Al<sub>3</sub>Pd<sub>2</sub>Th (space group P6/mmm, hexagonal), non-spin-polarized by DFT-PBE → formation energy -0.85 eV per atom
CuFeMn (space group P4/nmm, tetragonal) by DFT (r2SCAN) → formation energy 0.04 eV per atom
Ga2HfSe4 (space group P-3m1) by DFT (r2SCAN) → formation energy -1.06 eV per atom
Ba(ClO4)Cl (space group Pmn21) by DFT (r2SCAN) → formation energy -1.24 eV per atom; vs measured: Ba(ClO4)Cl (phase not stated): formation enthalpy = -662 kJ/mol (298.15 K)
BaLa<sub>2</sub>O<sub>7</sub>Ti<sub>2</sub> (space group I4/mmm, tetragonal) by DFT (r2SCAN) → formation energy -3.44 eV per atom
MoSeBr (space group F-43m) by HSE06+D3 → formation energy -0.70 eV per atom
TiNbF8 (space group Cmmm) by DFT (r2SCAN) → formation energy -3.42 eV per atom
EuGeLi<sub>2</sub>S<sub>4</sub> (space group I-42m, tetragonal) by DFT (r2SCAN) → formation energy -1.42 eV per atom
La2BeNiO5 (space group Imma) by r2SCAN+U → formation energy -3.02 eV per atom
As2P2Te (space group P212121), no spin by DFT (r2SCAN) → formation energy 0.10 eV per atom
Ba<sub>2</sub>CoO<sub>6</sub>Sb (space group P4mm, tetragonal) by hybrid DFT (HSE06) → formation energy -2.06 eV per atom
LiVO<sub>3</sub> (lithium metavanadate) (space group C2/m, monoclinic) by r2SCAN+U → formation energy -2.39 eV per atom
palmierite-type Ba<sub>3</sub>Nb<sub>2</sub>O<sub>8</sub> (space group R-3m, rhombohedral) by DFT (r2SCAN) → formation energy -3.17 eV per atom
SbC2H5Cl2 (space group P-1) by r2SCAN+rVV10 → formation energy -0.39 eV per atom
CsO<sub>8</sub>P<sub>3</sub> (space group P1, triclinic) by DFT (r2SCAN) → formation energy -2.25 eV per atom
F<sub>5</sub>Na<sub>3</sub>Sn (space group P2/m, monoclinic) by DFT (r2SCAN) → formation energy -2.60 eV per atom
K<sub>4</sub>Ru<sub>2</sub>OCl<sub>10</sub> (potassium μ-oxo-bis(pentachlororuthenate(IV))) (space group I4/mmm, tetragonal) by r2SCAN+rVV10 → formation energy -1.61 eV per atom
TaS<sub>2</sub> (tantalum disulfide) (space group P6<sub>3</sub>/mmc, hexagonal) by DFT-PBE → formation energy -1.06 eV per atom; vs measured: formation enthalpy = -354 kJ/mol (powder, Kubaschewski's thermochemical tables)
BrClF<sub>2</sub>Pb<sub>2</sub> (space group P4mm, tetragonal) by DFT (r2SCAN) → formation energy -1.95 eV per atom
CaO<sub>6</sub>TeZr (space group Pna2<sub>1</sub>, orthorhombic) by DFT (r2SCAN) → formation energy -2.56 eV per atom
CrMn<sub>4</sub>S<sub>5</sub> (space group C222<sub>1</sub>, orthorhombic) by r2SCAN+rVV10 → formation energy -0.99 eV per atom
As<sub>2</sub>Cs<sub>2</sub>S<sub>6</sub>Sn (space group P-3m1, trigonal) by r2SCAN+rVV10 → formation energy -0.77 eV per atom
CoPPd (space group P4/nmm, tetragonal) by DFT-PBE → formation energy -0.61 eV per atom
CaMg2As2 (space group P-3m1) by r2SCAN+rVV10 → formation energy -1.14 eV per atom